When Mo<sub>6</sub>PbSe<sub>4</sub>S<sub>4</sub> [P-1] is calculated with PET-OMat-S (machine-learned potential) (remark: without LO-TO splitting), the maximum zone-center phonon frequency (no LO-TO splitting) is 408 1/cm.
We ran r²SCAN+rVV10 on Sb<sub>2</sub>Se<sub>2</sub>Te [R-3m] (+2% biaxial strain in the (0001) plane, other dimensions held) (remark: without LO-TO splitting) and found that its maximum zone-center phonon frequency (no LO-TO splitting) is 185 1/cm.
When Pt4GeSi3 [Pm] is calculated with PET-MAD-S 1.6 (machine-learned potential) (remark: without LO-TO splitting), the maximum zone-center phonon frequency (no LO-TO splitting) is 376 1/cm.
We ran MACE-MPA-0 (machine-learned potential) on MnCoNi6 [P4/mmm] (remark: without LO-TO splitting) and found that its maximum zone-center phonon frequency (no LO-TO splitting) is 256 1/cm.
When Sn<sub>6</sub>PbSi<sub>3</sub> [Cm] is calculated with SevenNet-0 (machine-learned potential) (remark: without LO-TO splitting), the maximum zone-center phonon frequency (no LO-TO splitting) is 396 1/cm.
We ran PBEsol on Cu<sub>4</sub>NH [P-43m] (remark: without LO-TO splitting) and found that its maximum zone-center phonon frequency (no LO-TO splitting) is 1378 1/cm.
When GaP (zinc blende, F-43m) is measured, the highest zone-centre phonon is 367.3 cm⁻¹ (300 K, Raman scattering). We ran r²SCAN+D3(BJ) on wurtzite GaP [P63mc] (remark: without LO-TO splitting) and found that its maximum zone-center phonon frequency (no LO-TO splitting) is 386 1/cm.
As measured, unstrained BN (zinc blende (cubic), F-43m) has a highest zone-centre phonon of 1056 cm⁻¹ (Raman scattering). We ran non-SCC DFTB (tight binding) on BN [F-43m] (+2.4% uniaxial strain along [110], other dimensions held) (remark: without LO-TO splitting) and found that its maximum zone-center phonon frequency (no LO-TO splitting) is 878 1/cm.
Experimentally, PbTe (Fm-3m) has a highest zone-centre phonon of 31.69 cm⁻¹ (300 K, zone-centre TO phonon). When rocksalt PbTe [Fm-3m] is calculated with LDA (remark: without LO-TO splitting), the maximum zone-center phonon frequency (no LO-TO splitting) is 47 1/cm.
When β-TeO<sub>3</sub> (at 15 GPa) is calculated with PET-MAD-S 1.6 (machine-learned potential) (remark: without LO-TO splitting), the maximum zone-center phonon frequency (no LO-TO splitting) is 893 1/cm.
Experiment gives unstrained CdGeAs2 (I-42d) a highest zone-centre phonon of 273.7 cm⁻¹ (room-temperature micro-Raman). When CdGeAs2 [I-42d] (on the lattice of CdSiAs2) is calculated with optB88-vdW (remark: without LO-TO splitting), the maximum zone-center phonon frequency (no LO-TO splitting) is 263 1/cm.
We ran rVV10 on SnBiSbS<sub>4</sub> [R3m] (remark: without LO-TO splitting) and found that its maximum zone-center phonon frequency (no LO-TO splitting) is 250 1/cm.
When ordered SnS<sub>1.5</sub>Se<sub>0.5</sub> [P3m1] is calculated with PBE+D3(BJ) (remark: without LO-TO splitting), the maximum zone-center phonon frequency (no LO-TO splitting) is 336 1/cm.
We ran Tersoff (force field) on SiGe7 [P-43m] (-1.6% biaxial strain in the (111) plane) (remark: without LO-TO splitting) and found that its maximum zone-center phonon frequency (no LO-TO splitting) is 430 1/cm.
When Al<sub>2</sub>NP [P-4m2] (+2.4% biaxial strain in the (110) plane) is calculated with PET-OMAD-S (machine-learned potential) (remark: without LO-TO splitting), the maximum zone-center phonon frequency (no LO-TO splitting) is 507 1/cm.
We ran PBE+D3(BJ)-ATM on Y2InN3 [P-3m1] (at 5 GPa) (remark: without LO-TO splitting) and found that its maximum zone-center phonon frequency (no LO-TO splitting) is 579 1/cm.